First-principles data

Crystal & Symmetry & System & Theory & Result & observed \\
\hline
Hf2ZrVMn2Si4 & Cm & +2.4% uniaxial strain along [010] & PET-OMAD-S (machine-learned potential) & E(ε) − E(0) 4.452 meV/atom; σ$_{uniaxial}$ (tensile > 0) 4.068 GPa & - \\
Cu$_2$SnSiF$_{12}$ & P-1 & - & SevenNet-0 (machine-learned potential) & ΔE$_f$ -2.3 eV/atom & - \\
ZnCuAl4O8 & F-43m & at 8 GPa & PBEsol+SOC & calculated E$_g$ 0.0 eV & - \\
tetragonal LaVO$_4$ & - & -1% uniaxial strain along [100] & SevenNet-l3i5 (machine-learned potential) & volume 16 Å³ per atom & unstrained LaVO4 (P21/c): volume 13.91 Å³/atom (diffraction) \\
Cu2BiMnSe4 & I-42m & on the lattice of Cu2InMnSe4 & PBEsol+DMFT & maximum PM-phase persistent d-shell moment 4.028 μ_B; maximum instantaneous local moment of a d shell 4.127 μ_B & - \\
Bi2RuAlO6 & R-3 & - & MACE-MPA-0 (machine-learned potential) & B$_0$ 113 GPa & - \\
Mn$_2$Fe$_3$Sn$_3$ & Pmmm & - & DFT (PBEsol) & ΔE$_f$ 0.2 eV/atom & - \\
Hf$_7$P$_3$ & P6$_3$mc & - & DFT (PBEsol) & ΔE$_f$ -0.9 eV/atom & - \\
C$_6$H$_4$BrAsO$_2$ & P1 & at 2 GPa & HSE06+D3 & calculated E$_g$ 2.9 eV & - \\
Ga$_2$ScB$_2$N$_5$ & R3m & - & HSE06 hybrid DFT & calculated minimum direct band gap 3.575 eV; median ħω of optical transitions 9.086 eV & - \\
Rb2MgHgF6 & Fm-3m & - & vdW-DF-cx & electron effective mass m* 0.56 m0 & - \\
Sn3SSe3Te2 & P3m1 & P3m1 order with 12% unlike pairs & r2SCAN+D3(BJ) & ΔE$_f$ -0.3 eV/atom & - \\